DFT results

| Formula | Space group | Case | Functional | Remark | Result | lab value |
|---|---|---|---|---|---|---|
| GeSi2O6 | C2, monoclinic | -1.5% uniaxial strain along [001] | PBE | doubtful | hole conductivity effective mass (directional harmonic mean) 3.323 m_0 | - |
| TiTe2 | - | sheet | HSEsol | - | calculated E_gap 0.7 eV | - |
| TiTaC2 | Pmmn | +2.4% uniaxial strain along [100] | LDA | - | D(E) averaged from about 0.2 eV below to about 0.2 eV above EF 0.307 states/eV per atom | - |
| Sb2SSe2 | P3m1, trigonal | at 3 GPa | PBE+D3(BJ) | - | length of lattice vector a 3.901 Å; unit-cell parameter c 9.271 Å; ρ_calc 5.892 g cm⁻³; mean distance to the closest neighbouring atom 2.750 Å | - |
| MgTi11Si8 | P4/m, tetragonal | - | LDA | - | D(E) averaged from about 0.4 eV below to about 0.4 eV above EF 0.747 states/eV per atom | - |
| Li2HfO3 | C2/c | - | LDA | - | calculated E_gap 4.2 eV | - |
| AuGaBi2 | P4/mmm, tetragonal | - | PET-OMAD-S (machine-learned potential) | - | cell volume per atom 24 Å³/atom | - |
| α-Si3N4 | P31c | +1% biaxial strain in the (0001) plane | PBEsol | - | calculated direct gap Eg,dir 4.407 eV | unstrained Si3N4 (P31c): optical gap 5.6 eV (powder, diffuse reflectance edge) |